Computed values

Q: What does GLLB-SC give for AlNbO4 in Imm2 (+3% biaxial strain in the (001) plane)?
A: The calculated smallest direct gap is 6.334 eV.

Task: estimate the HSE06@PBE result for Si2N2O in Cmc21 (-2% uniaxial strain along [100]).
Answer: calculated smallest direct gap 6.541 eV

Task: estimate the r²SCAN result for SnSiGe2 in I-42d.
Answer: calculated smallest direct gap 0.779 eV

Q: What does vdW-DF2 give for Al$_{3}$P$_{2}$As in I$\bar{4}$m2, #119?
A: The calculated smallest direct gap is 2.212 eV.

Task: estimate the HSE06@PBE result for W2S3Se in P-6m2.
Answer: calculated smallest direct gap 1.671 eV

Q: What does PBE0 give for InSb?
A: The calculated smallest direct gap is 0.842 eV.
In the lab, it shows a band gap of 0.17 eV (ZnS type, 298 K).

Q: What does PBE0@PBE give for pyrite-type SnO2 in Pa-3?
A: The calculated smallest direct gap is 3.186 eV.
When SnO2 (P42/mnm) is measured, the band gap is 3.5 eV (n-type electrode).

Q: What does MS2 give for Cd$_{4}$S$_{2}$SeTe in Cm, #8?
A: The calculated smallest direct gap is 0.785 eV.

Q: What does r2SCAN+rVV10 give for 1T-TiS$_{2}$ ((0001) plane strained biaxially by -1%) (remark: doubtful: the gap is so narrow that the bands may be crossed or inverted)?
A: The calculated smallest direct gap is 0.595 eV.

Task: estimate the GGA-PBEsol result for WMoO$_{6}$ in P2$_{1}$, #4 (+0.75% uniaxial strain parallel to [100]) (remark: doubtful: the cells may differ in a second way, such as a distortion that only some of them made, so their differences needn't come from the stated change).
Answer: calculated smallest direct gap 1.229 eV

Task: estimate the HSE06@PBE result for Cs$_{2}$InSbBrCl$_{5}$ in I4mm, #107.
Answer: calculated smallest direct gap 1.397 eV

Task: estimate the GW (G0W0 from PBEsol) result for ScGaAlN$_{3}$ in Imm2, #44 ((001) plane strained biaxially by +2%).
Answer: calculated smallest direct gap 3.064 eV

Task: estimate the LDA result for PbCaSn$_{2}$O$_{6}$ in P4/mmm, #123.
Answer: calculated smallest direct gap 1.627 eV

Q: What does GGA-PBE give for PbHfS3 in Pnma (-1.5% uniaxial strain along [010])?
A: The calculated smallest direct gap is 1.527 eV.

Task: estimate the HSE result for ScInN$_{2}$ in P4/nmm, #129.
Answer: calculated smallest direct gap 1.716 eV

Q: What does HSE06@PBE give for LuGa$_{2}$AlO$_{6}$ in Cm, #8 ((001) plane strained biaxially by +1.5%)?
A: The calculated smallest direct gap is 4.440 eV.

Task: estimate the HSE06@PBE result for orthorhombic GeS in Pnma, #62.
Answer: calculated smallest direct gap 1.814 eV
In experiments on it, the smallest direct gap is 1.59 eV (single crystal, 295 K, photoreflectance).

Q: What does HSEsol give for Cd6S4SeTe in P3m1?
A: The calculated smallest direct gap is 0.522 eV.

Task: estimate the GW (G0W0 from PBE) result for AlB$_{2}$N$_{2}$As in Cm, #8 (cell parameters taken from AlB$_{2}$N$_{2}$P).
Answer: calculated smallest direct gap 2.241 eV

Task: estimate the r2SCAN+rVV10 result for AlB3N4 in P-6m2.
Answer: calculated smallest direct gap 3.067 eV

Task: estimate the HSE06@PBE result for a two-dimensional crystal of GaTe (cell parameters taken from GaSe).
Answer: calculated smallest direct gap 2.973 eV

Task: estimate the PW91 result for a sheet of WMoS4 (+2% uniaxial strain in its plane, at right angles to a shortest lattice vector).
Answer: calculated smallest direct gap 1.738 eV

Q: What does GGA-PBEsol give for MgZnO$_{2}$ in Pmc2$_{1}$, #26 (+1% uniaxial strain parallel to [100])?
A: The calculated smallest direct gap is 2.024 eV.
In the lab, MgZnO2 (alloy, P63mc) shows a band gap of 4.5 eV (film).

Task: estimate the HSE result for In2SeS in P-3m1 (-1.5% biaxial strain in the (0001) plane).
Answer: calculated smallest direct gap 1.492 eV